Within r2SCAN meta-GGA, rhombohedral TiTa$_{5}$Ge$_{3}$ (No. 146) (+1.6% (0001) biaxial strain, out-of-plane dimension fixed) is found to have a computed energy gap of 0.00 eV. monoclinic Zr$_{2}$Ni$_{2}$Cu (No. 15) was studied in r2SCAN meta-GGA, where its computed energy gap equals 0.00 eV. Within HSE06+D3(BJ), HfZr2TiTe8 (P2/m) (at 4 GPa) is found to have a computed energy gap of 0.00 eV. Experimentally, unstrained Ta2Se (P4/nmm) has a band gap of 0 eV (a metal, no gap). Within HSE06+D3(BJ), tetragonal Ta$_{2}$Se (No. 129) ((001) in-plane biaxial strain of -2%) is found to have a computed energy gap of 0.00 eV. orthorhombic Ti$_{4}$CdAg (No. 59) was studied in GAM, where its computed energy gap equals 0.00 eV. Within TASK, Y2OS2 (P4/nmm) is found to have a computed energy gap of 0.65 eV. Within SCAN, tetragonal WPd (No. 129) is found to have a computed energy gap of 0.00 eV. Within HSE06 hybrid DFT, monoclinic In$_{3}$GaP$_{2}$Sb$_{2}$ (No. 6) is found to have a computed energy gap of 0.00 eV. Within DFT (PBEsol), rhombohedral KMg$_{4}$As$_{3}$ (No. 166) is found to have a computed energy gap of 0.74 eV. Within HSE06 hybrid DFT, rhombohedral HfZr$_{2}$Ti$_{2}$O$_{10}$ (No. 160) (pressure: 5 GPa) is found to have a computed energy gap of 3.36 eV. Within r²SCAN+SOC, TaNi3 (Pmmn) is found to have a computed energy gap of 0.00 eV. When unstrained NaF (Fm-3m) is measured, the band gap is 11.0 eV. rock-salt NaF (Fm-3m) (+1.6% biaxial strain in the (001) plane, other dimensions held) was studied in HSE06@PBE, where its computed energy gap equals 8.31 eV. Within MGGAC, K2CdSnI6 (R3) (+1% biaxial strain in the (0001) plane) is found to have a computed energy gap of 1.91 eV. trigonal HgZn$_{3}$S$_{4}$ (No. 156) ((0001) in-plane biaxial strain of -2%) was studied in evGW0@r²SCAN, where its computed energy gap equals 1.96 eV. Within HSE06 hybrid DFT, monoclinic K$_{2}$TiBr$_{4}$I$_{2}$ (No. 12) (pressure: 1.5 GPa) is found to have a computed energy gap of 2.26 eV. Measurements on LaPt (Cmcm) find a band gap of 0 eV (a metal, no gap). hexagonal LaPt (No. 194) was studied in HSE06 hybrid DFT, where its computed energy gap equals 0.00 eV. Within optB86b-vdW, rhombohedral Lu$_{6}$TeO$_{12}$ (No. 148) is found to have a computed energy gap of 2.81 eV. When unstrained Zn2GeO4 (willemite, R-3) is measured, the band gap is 4.6 eV. Within r²SCAN-L, Zn2GeO4 (R-3) (-3% uniaxial strain along [0001]) is found to have a computed energy gap of 2.32 eV. Cr2InC (R3m) was studied in rMS-RPBEl, where its computed energy gap equals 0.00 eV. Within HSE06 hybrid DFT, hexagonal HgCoS$_{2}$ (No. 194) (lattice fixed to that of AuCoS$_{2}$) is found to have a computed energy gap of 0.00 eV. Within HSE12, monoclinic SrCaP$_{4}$ (No. 5) is found to have a computed energy gap of 0.00 eV. Within r²SCANh, triclinic C$_{10}$H$_{8}$Br$_{2}$Cl$_{2}$N$_{2}$Pt (No. 2) (pressure: 2 GPa) is found to have a computed energy gap of 2.82 eV. When Al2O3 (α, R-3c) at ambient pressure is measured, the band gap is 8.8 eV (300 K). CaIrO3-type Al$_{2}$O$_{3}$ (No. 63) (pressure: 4.5 GPa) was studied in HSE06 hybrid DFT, where its computed energy gap equals 6.75 eV. monoclinic Ni$_{3}$PtAu$_{2}$Cu$_{9}$ (No. 8) was studied in HISS, where its computed energy gap equals 0.00 eV. Within HSEsol, cubic K$_{2}$MnI$_{6}$ (No. 225) is found to have a computed energy gap of 0.00 eV. orthorhombic Mg$_{2}$ZnHgTe$_{4}$ (No. 38) was studied in DFT (PBEsol), where its computed energy gap equals 0.73 eV. Within HSE06+D3, monoclinic C$_{8}$H$_{10}$ (No. 14) (pressure: 4 GPa) is found to have a computed energy gap of 4.94 eV. trigonal SnMo$_{3}$SSe$_{7}$ (No. 156) was studied in GFN1-xTB (tight binding) (remark: doubtful: it relaxed to a cell whose proportions differ from the given one's by over 8%), where its computed energy gap equals 0.03 eV. Within DFT-LDA, a sheet of In3GaTe4 is found to have a computed energy gap of 1.20 eV. hexagonal RbKBa$_{2}$Sb$_{2}$ (No. 187) was studied in HSE06 hybrid DFT, where its computed energy gap equals 0.88 eV. orthorhombic FeC$_{4}$O$_{4}$ (No. 72) (uniaxial strain ε = +2% along [100]) was studied in MS-PBEl, where its computed energy gap equals 2.61 eV. Within B3PW91, monoclinic FrNa$_{2}$LiCu$_{2}$P$_{2}$ (No. 12) is found to have a computed energy gap of 1.81 eV.